Calculated properties

Within PBE, monoclinic Mo3Bi2O12 (P21/c) (remark: it relaxed far from the starting structure; of the electrons alone, at long wavelengths) is found to have an index of refraction of 2.25 and a Δn of 0.119. Within r2SCAN+D3, LiF (remark: of the electrons alone, at long wavelengths) is found to have an index of refraction of 1.41 and a Δn of 0.000. Experiment gives LiF (Fm-3m) a refractive index of 1.3915 (cubic, at 589 nm, 298 K). CdCl2-type CoCl2 was studied in HSE06+D3 (remark: D3 may have made this false; of the electrons alone, at long wavelengths), where its index of refraction equals 1.86 and its Δn equals 0.193. Experimentally, it has a refractive index of 1.51 (at 630 nm). tetragonal MoBaO4 was studied in revPBE+D3 (remark: of the electrons alone, at long wavelengths), where its index of refraction equals 1.87 and its Δn equals 0.00798. LaPO4 (P21/c) was studied in revPBE (remark: of the electrons alone, at long wavelengths), where its index of refraction equals 1.87 and its Δn equals 0.0796. Measurements on LaPO4 (P21/c) find a refractive index of 1.84 (monazite, at 589 nm, greatest principal value). Within r2SCAN, triclinic LiAlPO5H (P-1) (geometry optimized at the r²SCAN-D4 level) (remark: of the electrons alone, at long wavelengths) is found to have an index of refraction of 1.63 and a Δn of 0.0289. In the lab, it shows a refractive index of 1.648 (at 589 nm, greatest principal value). Within B3LYP, cubic Sc2O3 (Ia-3) (remark: of the electrons alone, at long wavelengths) is found to have an index of refraction of 1.99 and a Δn of 0.000. When it is measured, the refractive index is 1.9943 (single crystal, at 589.3 nm, small-prism refractometry). hexagonal LiIO3 (P63) was studied in PBE (remark: of the electrons alone, at long wavelengths), where its index of refraction equals 1.90 and its Δn equals 0.141. In the lab, LiIO3 (P63) shows a refractive index of 1.883 (hexagonal, at 633 nm) and a size of the birefringence of 0.1406 (α, single crystal, at 1060 nm). tetragonal WBaO4 was studied in revPBE (remark: of the electrons alone, at long wavelengths), where its index of refraction equals 1.80 and its Δn equals 0.00525. When it is measured, the refractive index is 1.84. Within r2SCAN, B3 AlP (remark: of the electrons alone, at long wavelengths) is found to have an index of refraction of 2.71 and a Δn of 0.000. In experiments on it, the refractive index is 3 (zincblende, at 500 nm). Within HSEsol, layered perovskite Nb2Sr2O7 (Cmc21) (remark: of the electrons alone, at long wavelengths) is found to have an index of refraction of 2.04 and a Δn of 0.0973. In experiments on Nb2Sr2O7 (Cmc21), the refractive index is 2.16 (at 589 nm, middle principal value). Within BLYP, monoclinic GaTe (C2/m) (remark: it relaxed far from the starting structure; of the electrons alone, at long wavelengths) is found to have an index of refraction of 2.22 and a Δn of 1.09. FeDyO3 orthoferrite (geometry from r2SCAN with Grimme's D3 correction) was studied in HSE06 (remark: on the structure from r²SCAN+D3, of the electrons alone, at long wavelengths), where its index of refraction equals 2.23 and its Δn equals 0.0510. In experiments on it, the size of the birefringence is 0.034 (orthorhombic perovskite, at 633 nm). CaNb2O6 (Pbcn) (on the r2SCAN+D4 structure) was studied in r2SCAN (remark: of the electrons alone, at long wavelengths), where its index of refraction equals 2.10 and its Δn equals 0.119. In the lab, it shows a refractive index of 2.19 (fersmite, at 589 nm, greatest principal value, natural mineral, about 6 wt% rare-earth oxides and 2 wt% TiO2). Within BLYP, NaCl-type BaS (remark: of the electrons alone, at long wavelengths) is found to have an index of refraction of 2.13 and a Δn of 0.000. In experiments on it, the refractive index is 2.155 (B1, rock salt, at 589 nm). hexagonal CdS was studied in HSEsol (remark: of the electrons alone, at long wavelengths), where its index of refraction equals 2.28 and its Δn equals 0.0152. When it is measured, the refractive index is 2.6 (single crystal, at luminescence light) and the size of the birefringence is 0.018 (single crystal, at 650 nm).